K2CoCl4 (P21/c): theory against experiment

Volume. Calculations give 27.33 Å³/atom with r2SCAN+U+rVV10. In the lab it is 28.35 Å³/atom (diffraction).